DFT results

* SrAu₅ [P6/mmm]: PBEsol (remark: doubtful) mean distance to the nearest neighbour 2.868 Å, lattice constant c 4.590 Å, mean distance from the Au site to its first shell of neighbours 2.801 Å [experiment: a = 5.627, c = 4.616 Å (diffraction)]
* Ba₃SrNb₂O₉ [P3̄m1], +3% biaxial (0001) strain at constant perpendicular cell length: PBE mean distance to the nearest neighbour 2.204 Å, shortest distance from Sr to its first shell of neighbours 2.487 Å, longest distance from Sr to its first shell of neighbours 2.487 Å